First-principles data

Compound	Symmetry	System	Functional	Remark	Result	experiment
cubic VSrO3	Pm-3m	sheared by +6.75% between the [110] and [001] axes	revTPSS	-	theoretical band gap Eg 0.00 eV	-
Be4Zn2Se5Te	P3m1	+1% biaxial strain in the (0001) plane, other dimensions held	GW (G0W0@HSE06)	-	theoretical lowest direct bandgap 3.436 eV	-
niccolite (NiAs)	-	biaxially strained by +0.75% in the (0001) plane	DFT (r2SCAN)	without LO-TO splitting	highest-frequency Γ mode without LO–TO splitting 290 1/cm	-
monoclinic Al3Te2Se2	C2/m	-	r2SCAN+rVV10	-	density of states within about 0.2 eV of the Fermi energy 0.210 states/eV per atom	-
triclinic C20H10N4O2	P-1	under 3 GPa pressure	HSE06+D3(BJ)	-	theoretical band gap Eg 1.71 eV	-
orthorhombic PtNiSi4	P21212	-	hybrid DFT (HSE06)	without LO-TO splitting	highest-frequency Γ mode without LO–TO splitting 458 1/cm	-
orthorhombic HfGeO4	Cmmm	-	rev-vdW-DF2	-	wavenumber of the lowest-lying optical phonon at the Brillouin zone centre (negative if imaginary) 125.4 1/cm; strong-absorption onset (α = 10 μm⁻¹) 4.778 eV; reflectance (589 nm) 15.61 %; refractive index at 589 nm 2.306; Im(ñ) at 589 nm 0.013; refractive index at 193 nm 2.415	-
CrB-type ScSi	-	biaxially strained by +1% in the (100) plane	HSE12s	-	theoretical band gap Eg 0.00 eV	unstrained ScSi (Cmcm): band gap 0 eV (metallic, no gap)
tetragonal NbPSe	P4/nmm	-	DFT (r2SCAN)	-	atomic volume 18.8 Å^3/atom	NbPSe (Immm): volume 17.15 Å³/atom (diffraction)
orthorhombic InCu3BaS4	Ama2	-	r2SCANh	-	strong-absorption onset (α = 10 μm⁻¹) 2.878 eV; reflectance (589 nm) 23.39 %; refractive index at 589 nm 2.871; Im(ñ) at 589 nm 0.067; refractive index at 193 nm 2.553; Im(ñ) at 193 nm 1.580	-
triclinic CrZr3Si4C8	P1	-	DFT-PBEsol	-	density of states within about 0.4 eV of the Fermi energy 0.318 states/eV per atom; spin polarisation in the vicinity of the Fermi level 11.43 %; largest atomic spin magnetic moment 0.423 Bohr magnetons	-
tetragonal CO2	P42/mnm	under 1 GPa pressure	GLLB-SC	-	electron band mass 0.81 mₑ	-
tetragonal PdMn	P4/mmm	biaxially strained by +1% in the (001) plane	SevenNet-0 (machine-learned potential)	not the ground state; doubtful: it relaxed to a cell whose proportions differ from the given one's by over 8%	atomic volume 15.3 Å^3/atom	unstrained PdMn (P4/mmm): volume 14.84 Å³/atom (diffraction)
TiTaFeCo	F-43m	-3% biaxial strain in the (001) plane, other dimensions held	DFT-PBEsol	-	μ_orb of the most magnetic element 0.048 Bohr magnetons; E_strain 39.76 meV/atom; mean in-plane stress σ∥ (positive = tensile) -15.77 GPa	-
tetragonal NiPdYBaO5	P4mm	-	DFT-PBEsol	-	density of states within about 0.2 eV of the Fermi energy 0.293 states/eV per atom	-
triclinic K2BeSiTeSe3	P1	-	hybrid DFT (HSE06)	doubtful: it includes the strain energy of another functional's geometry	formation energy from the elements -0.90 eV per atom	-